Tl4NiPtBr8 in I4/mmm
functional: SevenNet-l3i5 (machine-learned potential)
ΔHf: -0.7 eV/atom

(11-20)-oriented KScS2 surface in R-3m, 9.5 Å thin film
functional: PET-OMAD-S+D3(BJ) (machine-learned potential)
γ_surf: 1.0 J/m2

Hg4N2ICl in P63/mmc
functional: PBEsol
C44: 8.97 GPa
max. Γ phonon freq. (computed cell): 695.5 cm-1
mixing energy relative to Hg2NCl and Hg2NI in the P63/mmc structure: -3.912 meV/atom
Poisson's ratio (Hill): 0.403
longitudinal sound velocity vl (polycrystalline): 3.092 km s⁻¹
S-wave velocity of the polycrystalline material: 1.244 km s⁻¹

SnPt3S8 in P2/m, atomically thin sheet, layer count 3
functional: HSE12s
calculated Eg: 2.1 eV

tetragonal lanthanum vanadate in I41/amd, Pd_V center, 1 in every 6 substituted
functional: r2SCAN+rVV10
calculated widest band gap in the vicinity of the Fermi level: 1.136 eV
calculated energy gap between occupied and unoccupied states: 0.841 eV
measured: undoped LaVO4 (monoclinic monazite, P21/c): band gap 3.5 eV (powder)

(110)-oriented IrRh4In5 surface in P4/mmm, 8.8 Å thin film
functional: PBEsol
γ_surf: 1.4 J/m2

Al3BNAs2P in Cm
functional: PET-OMat-S (machine-learned potential)
mixing energy relative to Al3BNP3 and Al3BNAs3 in the Cm structure: -17.88 meV/atom

(110)-oriented MoMnFeAl surface in F-43m, 4.1 Å thin film
functional: PBEsol
density of electronic states g(E) within roughly 0.2 eV on either side of the Fermi level: 1.151 states/eV per atom
spin polarisation near the Fermi level: -17.69 %
maximum atom-resolved spin moment: 2.274 μB

TiNb2V3N6 in P1, Va_V⁰ center (site 3 of 3), 36 atoms/cell
functional: r2SCAN
remark: doubtful
density of electronic states g(E) within roughly 0.4 eV on either side of the Fermi level: 0.389 states/eV per atom
spin polarisation near the Fermi level: 8.66 %
net magnetic moment of the simulation cell (spin only): 5.36 μB
maximum atom-resolved spin moment: 1.408 μB

NaLi2LaP2 in P-3m1
functional: r2SCAN
ΔHf: -1.1 eV/atom

(0001)-oriented tin surface in P63/mmc, hydrogen-terminated film, 7.6 Å thick
functional: WC
conduction band minimum below the vacuum level: 4.4 eV

IrNi7 in Fm-3m, In_Ir center, 1 in every 4 substituted
functional: r2SCAN
cell length a: 7.121 Å
doped-site bond distance d_avg, averaged over the 12 nearest neighbours: 2.562 Å
change in average atomic volume: 1.384 %

Ag6InAl in P4/mmm, Vac_Ag⁰ center (next to 8 Ag and 4 Al), pure-element reservoirs, 32-atom supercell
functional: r2SCAN
formation energy: 0.7 eV

VPt2Pd6 in Fmmm, (100) surface, 3.8 Å film
functional: MS-PBEl
remark: doubtful: it includes the strain energy of another functional's geometry
γ_surf: 1.9 J/m2

GaBN2 in Amm2
functional: r2SCAN+rVV10
average volume per atom: 11 Å³/atom

Sc4Zn3Al in R-3m, Zn_Sc⁰ center (8-fold site), pure-element reservoirs, 32-atom supercell
functional: HSE06
remark: doubtful: it includes the strain energy of another functional's geometry
formation energy: 1.0 eV